Simulation summary

1. monoclinic ZrO2 (P21/c), +1.5% biaxial strain in the (001) plane: DFT-PBEsol (remark: doubtful) m_h* (harmonic average over directions) 2.540 m_e
2. NiO (R-3m), +2.4% biaxial strain in the (11-20) plane: rigid-ion Morse (force field) energy difference ΔE with respect to the unstrained lattice 12.15 meV atom⁻¹, mean in-plane stress σ_∥ (positive = tensile) 8.520 GPa
3. W2C (Pbcn): DFT-r2SCAN N(E) within ~0.4 eV of E_F 0.456 states/eV per atom
4. Zr3GeO8 (P-43m, no. 215): LAK (remark: doubtful) m_h* (harmonic average over directions) 3.026 m_e
5. CdSnO2 (P4/nmm): rev-vdW-DF2 average volume per atom 20.1 A^3/atom
6. CoPt7Ni6 (C2/m, no. 12), +1.5% uniaxial deformation along [001]: DFT (LDA) longest Ni–neighbour distance in the first coordination sphere 2.688 Å, mean ε_trans -0.550 %
7. YSc2InN4 (I-4m2, no. 119), (001) plane strained biaxially by +2%: DFT-PBE average volume per atom 13.1 A^3/atom
8. CuO, freestanding sheet: DFT (LDA) N(E) within ~0.4 eV of E_F 0.487 states/eV per atom
9. BN (Fmm2, no. 42): DFT-HSE06 computed E_g 4.67 eV; vs lab value: BN (hexagonal, P63/mmc): band gap = 6.4 eV (approximate)
10. Ti3Pt3GeSi2 (P-62m, no. 189), (0001) plane strained biaxially by -1%: DFT-PBEsol energy difference ΔE with respect to the unstrained lattice 3.435 meV atom⁻¹, mean in-plane stress σ_∥ (positive = tensile) -3.407 GPa
11. Na2PdC2 (P-3m1), +1.2% biaxial strain in the (0001) plane: WC computed E_g 0.79 eV; vs lab value: unstrained Na2PdC2 (P-3m1): smallest direct gap = 2.09 eV (powder, diffuse reflectance)
12. Li2ZrF6 (P-31m, no. 162): DFT-r2SCAN (remark: doubtful) average electron effective mass 5.04 m_e